{"compound": "ordered AlSb0.125As0.875", "space_group": "F-43m", "method": "r2SCAN", "directionally averaged linear thermal expansion coefficient α_L at 100 K [ppm/K]": 1.0, "directionally averaged linear thermal expansion coefficient α_L at 200 K [ppm/K]": 3.7, "directionally averaged linear thermal expansion coefficient α_L at 300 K [ppm/K]": 4.7, "directionally averaged linear thermal expansion coefficient α_L at 400 K [ppm/K]": 5.2, "directionally averaged linear thermal expansion coefficient α_L at 500 K [ppm/K]": 5.4, "directionally averaged linear thermal expansion coefficient α_L at 700 K [ppm/K]": 5.6}
{"compound": "defect chalcopyrite zinc gallium telluride", "space_group": "I-4", "method": "r2SCAN+rVV10 and r2SCAN", "elastic stiffness constant C16 [GPa]": 0.2}
{"compound": "silicon phosphide (SiP)", "space_group": "R-3m", "expt.": "SiP (Cmc21): highest zone-centre phonon = 554 cm⁻¹ (polarised Raman)", "method": "r2SCAN+rVV10", "remark": "without LO-TO splitting", "ω_max(Γ) [cm^-1]": 559}
{"compound": "B6Ba7O18Sn", "space_group": "R-3", "method": "r2SCAN", "frequency-pressure slope of the highest phonon mode [cm-1/GPa]": 3.1, "Grüneisen parameter γ_i of the highest-wavenumber mode": 0.16, "lowest Grüneisen parameter among modes from 50 cm-1 upward": -0.07, "incompressibility [GPa]": 66}
{"compound": "hexagonal MnO3Sc", "method": "HSE06", "electronic dielectric constant": 4.79, "optical index n": 2.19, "optical anisotropy Δn": 0.140, "R (below E_g)": 0.139, "electronic polarizability [Å³ per formula unit]": 7.33}
{"compound": "CaMg2P2", "space_group": "P-3m1", "method": "r2SCAN + SOC", "σ/τ at zero doping and T = 900 K [×10¹⁸ per Ω m s]": 0.00020}
{"compound": "AgO8S2Sn", "space_group": "R-3", "method": "r2SCAN", "remark": "has imaginary modes; without LO-TO splitting", "ω_max(Γ) [cm^-1]": 1247}
{"compound": "corundum-type Mg4O9Ta2", "space_group": "P-3c1", "system": "absolute temperature 600 K", "method": "r2SCAN", "100 × F_cubic/F_harmonic at classical thermal displacements": 21, "100 × τ_4ph⁻¹/τ_total⁻¹ for heat-carrying modes": 7, "coherence contribution to lattice thermal conductivity in percent": 20}
{"compound": "CaP3", "space_group": "C2/m", "method": "HSE06", "electronic dielectric constant": 12.6, "optical index n": 3.54, "optical anisotropy Δn": 1.095, "R (below E_g)": 0.313, "electronic polarizability [Å³ per formula unit]": 15.4}
{"compound": "B2BaO5Zn", "space_group": "C2", "system": "absolute temperature 300 K", "method": "r2SCAN", "v_median of heat carriers along the axis of smallest κ [km/s]": 1.7, "median lifetime of heat-carrying phonons along the direction of lowest thermal conductivity [ps]": 8.3}
{"compound": "silver cadmium tin sulfide (Ag2CdSnS4)", "space_group": "Pmn2_1", "method": "HSE06 + SOC", "intrinsic S_aa(900 K) [uV/K]": -382, "intrinsic S_bb(900 K) [uV/K]": -718, "thermoelectric power of the undoped crystal parallel to the c axis at 900 K [uV/K]": -667}
{"compound": "BaO6SiTe", "space_group": "P-31c", "system": "absolute temperature 300 K", "method": "r2SCAN", "κ_L,a [W/m-K]": 10, "lattice thermal conductivity along [010] [W/m-K]": 10, "c-axis lattice thermal conductivity [W/m-K]": 4.9}